Simulation summary

When TiSe3 (titanium triselenide) [P21/m] (+2.4% shear strain between [010] and [100]) is calculated with DFT (LDA), the calculated energy band gap is 0.0 eV.

We ran PBEsol+DMFT on Sr2Fe2OS2Cl2 [I4/mmm] (+2% uniaxial strain along [001], other dimensions held) and found that its calculated energy band gap is 2.6 eV.

We ran HSE06+D3 on GaTe [R-3m] and found that its calculated energy band gap is 0.9 eV. When GaTe (C2/m) is measured, the band gap is 1.67 eV (optical absorption and photoluminescence).

When Tl3VO4 (thallium(I) orthovanadate) [Imm2] (+1.5% uniaxial strain along [100]) is calculated with evGW@r²SCAN (remark: doubtful: the step to a band edge, which was taken from another method's bands, may not hold here), the calculated energy band gap is 3.9 eV.